[MACE-MPA-0+D3(BJ) (machine-learned potential)] B2AsSb in R3m: mean atomic volume = 16 Å³ per atom
[PBE+D3(BJ)] ZrS2 in P-3m1: calculated Eg (direct) = 1.418 eV
[PBE] rutile TiO2 in P4_2/mnm: orientationally averaged effective hole mass (harmonic average) = 3.179 mₑ; vs observed: TiO2 (anatase, I41/amd): hole mass = 0.8 m_e
[PBE+U] O3-NaCrO2 in R-3m (remark: not the ground state): maximum local spin moment = 2.682 Bohr magnetons
[r2SCAN] orthorhombic GaAlPSb in Pmm2, -1% (010) biaxial strain: lowest zone-center optical phonon frequency (negative if imaginary) = 81.80 cm^-1
[PBEsol] tetragonal Cs3NbO8 in I-42m: lowest zone-center optical phonon frequency (negative if imaginary) = 35.25 cm^-1, direction-averaged optical dielectric constant = 3.038, directionally averaged long-wavelength refractive index = 1.743, ne − no = -0.001
[PBE] Sn2S3Se, sheet, +3% biaxial strain in its plane (remark: doubtful): E_vac − E_VBM = 6.3 eV
[PBE] tetragonal NbWO5 in I4mm, at a pressure of 4.5 GPa: density of electronic states g(E) within roughly 0.2 eV on either side of the Fermi level = 0.267 states/eV per atom
[HSEsol] hexagonal TiSiC2 in P6_3mc, at a pressure of 4 GPa: calculated Eg (direct) = 1.611 eV
[MS2] trigonal Mn2Sb2O5 in P-3m1, at a pressure of 4.5 GPa: total magnetic moment per atom = 1.1 μB/atom
[PBE+D3(BJ)] monoclinic SnGe4SiN8 in Pm, -1.6% axial strain in the [100] direction: electron band mass = 0.27 mₑ
[PBEsol] double perovskite Ba2CoMoO6, -1% (001) biaxial strain: density of electronic states g(E) within roughly 0.2 eV on either side of the Fermi level = 0.416 states/eV per atom, spin polarisation near the Fermi level = -99.59 %, maximum local spin moment = 2.560 Bohr magnetons, strain energy Es = 1.835 meV atom⁻¹, mean biaxial stress (tension positive) = -2.151 GPa; vs observed: unstrained Ba2CoMoO6 (Fm-3m): ordered moment = 2 μB (for Co, 4 K, neutron diffraction)
[MACE-MPA-0 (machine-learned potential)] cubic Sn3SiGe4 in P-43m, +1.2% (001) biaxial strain: strain energy Es = 1.445 meV atom⁻¹, mean biaxial stress (tension positive) = 0.707 GPa
[LAK] In5GaTe2Se4, sheet, -3% biaxial strain in its plane (remark: doubtful): electron affinity (EA) = 3.6 eV
[PBE] cubic Sr2LuIn in Fm-3m: heat of formation = 0.0 eV/atom
[PET-MAD-S 1.6 (machine-learned potential)] trigonal CdSnSeTe in P3m1: lowest zone-center optical phonon frequency (negative if imaginary) = 43.60 cm^-1
[PET-OMAD-S (machine-learned potential)] orthorhombic Mg4SSe2Te in Amm2: B0 = 44 GPa
[TPSS] monoclinic CsBaSb4 in Pm: calculated energy gap = 0.0 eV
[PBEsol] tetragonal Fe3CoPtNi in P4mm, +1% (001) biaxial strain: total magnetic moment per atom = 1.8 μB/atom
[PBE+D3(BJ)] trigonal W2SSe3 in P-3m1, at a pressure of 1.5 GPa: volumetric strain = -2.556 %
[PET-MAD-S 1.6 (machine-learned potential)] orthorhombic Ba4Ti2PtO10 in Cmce: mean atomic volume = 15 Å³ per atom; vs observed: volume = 14.81 Å³/atom (diffraction)
[WC] tetragonal Fe3Co2Pd in P4/mmm, constrained to the Fe3Co2Ni lattice: density of electronic states g(E) within roughly 0.2 eV on either side of the Fermi level = 0.971 states/eV per atom, spin polarisation near the Fermi level = -74.70 %, maximum local spin moment = 2.755 Bohr magnetons
[HSEsol] rhombohedral MgSnO3 in R32: calculated Eg (direct) = 3.971 eV
[PBE+D3(BJ)] WMoSe2Te2 in P3m1, -1% biaxial strain in the (0001) plane: length of lattice vector a = 3.348 Å, lattice parameter c = 13.23 Å, mass per unit volume = 8.961 g/cm3, average nearest-neighbor distance ⟨dNN⟩ = 2.591 Å, shortest Mo–neighbor distance in the first coordination shell = 2.529 Å, maximum distance from Mo to its first-shell neighbors = 2.701 Å
[LDA] hexagonal InS in P6_3/mmc: B0 = 37 GPa
[optB88-vdW] cubic RuIr in Pm-3m (remark: doubtful: it includes the strain energy of another functional's geometry): total-energy difference E − E_P4/mmm = 621.1 meV atom⁻¹
[PBE] tetragonal MoCoAl2 in P4/mmm: mean atomic volume = 13 Å³ per atom
[MACE-MPA-0 (machine-learned potential)] monoclinic Ge3Si3N8 in C2, -3% (001) biaxial strain: mean atomic volume = 10 Å³ per atom
[PBEsol] ReSSe, ultrathin sheet: lowest zone-center optical phonon frequency (negative if imaginary) = 129.7 cm^-1
[MACE-MPA-0 (machine-learned potential)] rhombohedral NaInO2 in R-3m: lowest zone-center optical phonon frequency (negative if imaginary) = -102.2 cm^-1
[PBEsol] monoclinic BaCaSb4 in Pm, +1.6% (001) biaxial strain (remark: doubtful): density of electronic states g(E) within roughly 0.2 eV on either side of the Fermi level = 0.256 states/eV per atom
[r2SCAN] CdGeO3 in R-3c, -2% biaxial strain in the (0001) plane: electron band mass = 0.22 mₑ